When Pd8Ge in I4/mmm is calculated with optB88-vdW, the volume is 15.4 Å³ per atom.

We ran MACE-MPA-0 (machine-learned potential) on Fe4Co2PdNi in P4mm (remark: doubtful: it relaxed to a cell whose proportions differ from the given one's by over 8%) and found that its GH is 58.79 GPa, its E_VRH is 158.7 GPa, its elastic constant C11 is 228.7 GPa, its elastic constant C12 is 124.3 GPa, its elastic constant C13 is 170.1 GPa and its elastic constant C33 is 200.0 GPa.

We ran r2SCAN meta-GGA on C49 zirconium disilicide (+2% biaxial strain in the (010) plane) and found that its cell length a is 3.762 angstrom, its cell length b is 14.65 angstrom, its cell parameter along the c axis is 3.738 angstrom, its density ρ is 4.752 g/cc, its mean NN distance is 2.611 angstrom and its distance from silicon to the closest atom in its first coordination shell is 2.419 angstrom. Experimentally, ZrSi2 (Cmcm) has a = 3.72, b = 14.76, c = 3.67 Å (diffraction, on the paper's own axes). Experimentally, unstrained ZrSi2 (Cmcm) has a density of 4.9 g/cm³ (theoretical density).

We ran DFT (PBEsol) on Hf3RuRh2 in P4/mmm (at 16 GPa) and found that its DOS near EF (about ±0.2 eV) is 0.709 states/eV per atom.

We ran vdW-DF2 on AgNCO in R3m and found that its calculated band gap is 1.70 eV.

We ran DFT (PBEsol) on RbBrF in No. 139 and found that its volume is 26.2 Å³ per atom.

When Al4CuPt3 in No. 47 is calculated with r2SCAN meta-GGA, the reflectance at 589 nm is 59.34 %, the refractive index n (λ = 589 nm) is 2.456, the absorption index k at 589 nm is 3.495 and the absorption index k at 193 nm is 1.816.

We ran r2SCAN meta-GGA on CuNiAl12 in R-3 (-0.5% uniaxial strain along [11-20]) and found that its cell parameter along the c axis is 13.59 angstrom, its density ρ is 3.545 g/cc, its mean NN distance is 2.696 angstrom, its distance from copper to the closest atom in its first coordination shell is 2.740 angstrom and its longest Cu–X distance (X = first-shell neighbor) is 2.782 angstrom.

We ran r2SCAN+D3(BJ) on Al2P4N3As3 in No. 38 and found that its density ρ is 3.535 g/cc, its mean NN distance is 1.951 angstrom, its cell length a is 5.148 angstrom, its cell length b is 3.367 angstrom and its cell parameter along the c axis is 24.10 angstrom.

When PbSi6CGe6 in Cm is calculated with PET-OMAD-S (machine-learned potential) (remark: without LO-TO splitting), the highest Γ-point phonon frequency is 669 1/cm.

We ran HISS on Sc4W3S in Cmmm and found that its calculated band gap is 0.00 eV.

We ran HSE06 hybrid DFT on rutile VO2 in P42/mnm (spins parallel) and found that its maximum site-projected spin moment is 1.023 μ_B.

When Mo3VS8 in Cmcm is calculated with MS-PBEl (remark: doubtful: it includes the strain energy of another functional's geometry), the ΔE relative to the Pmm2 configuration is 5.007 meV atom⁻¹.

When Ti5TaCo6 in Cmmm is calculated with EAM (force field), the GH is 27.93 GPa, the E_VRH is 78.41 GPa, the ν_VRH is 0.404, the aggregate compressional wave velocity VP is 4.782 km/s, the aggregate shear-wave velocity VS is 1.921 km/s and the θD from the mean sound velocity is 267.8 K.

When Zn4PdPt5 in No. 123 is calculated with DFT-LDA (remark: doubtful: it includes the strain energy of another functional's geometry), the formation energy is -0.47 eV atom⁻¹.

When SnPTe3 in P21/m is calculated with TPSS, the DOS near EF (about ±0.2 eV) is 0.397 states/eV per atom.

We ran vdW-DF2 on CoPuC2 in No. 38 (+2.25% biaxial strain in the (001) plane, other dimensions held) and found that its total magnetic moment per atom is 1.24 μ_B/atom.

When In3Pt2 in No. 164 (-1% uniaxial strain along [11-20]) is calculated with vdW-DF, the DOS near EF (about ±0.2 eV) is 0.259 states/eV per atom.

We ran DFT-LDA on MgAs2O6 in No. 113 (remark: doubtful: it includes the strain energy of another functional's geometry) and found that its formation energy is -1.76 eV atom⁻¹.

We ran DFT (PBEsol) on GaIn6P7 in No. 146 and found that its calculated band gap is 0.70 eV.

When Ba2WO5 in Pnma (+1.5% shear strain between [001] and [100]) is calculated with r2SCAN meta-GGA (remark: doubtful), the CBM effective mass is 1.29 mₑ.

When RuPd3 in Pm-3m is calculated with DFT (PBEsol), the incompressibility is 238 GPa.

We ran HSE06 hybrid DFT on VN (vanadium mononitride) in No. 109 and found that its calculated direct band gap is 0.625 eV.

When Sn3CdMg2O6 in No. 8 is calculated with HSE06 hybrid DFT, the calculated direct band gap is 2.581 eV and the harmonic mean of the directional hole effective masses is 0.822 mₑ.

We ran HISS on TiWS2Se2 in P-3m1 (+1% biaxial strain in the (0001) plane, other dimensions held) and found that its calculated band gap is 0.00 eV.

We ran DFT-LDA on CdAgTlS2 in No. 13 and found that its CBM effective mass is 0.40 mₑ.

We ran DFT (PBEsol) on CdHgZn2Te4 in Cm (-0.5% biaxial strain in the (001) plane) and found that its volume is 31.0 Å³ per atom.

When ZnNb4 in No. 69 is calculated with BEEF-vdW, the DOS near EF (about ±0.2 eV) is 0.944 states/eV per atom.

When Sr2Y2O5 in P4/mmm (on the lattice of Sr2Sc2O5) is calculated with r2SCAN meta-GGA, the CBM effective mass is 0.41 mₑ.

When V2MoO8 in Cmm2 (-0.75% uniaxial strain along [100]) is calculated with DFT (PBEsol), the calculated band gap is 0.83 eV.

When C4HP5 in P21/c is calculated with r2SCAN+D3(BJ), the density ρ is 1.903 g/cc, the mean NN distance is 1.515 angstrom, the cell length a is 7.955 angstrom, the cell length b is 9.657 angstrom, the cell parameter along the c axis is 9.265 angstrom and the cell angle beta (conventional cell) is 90.30 degrees.

When SnInNiPd in No. 99 is calculated with DFT (PBEsol), the formation energy is -0.24 eV atom⁻¹.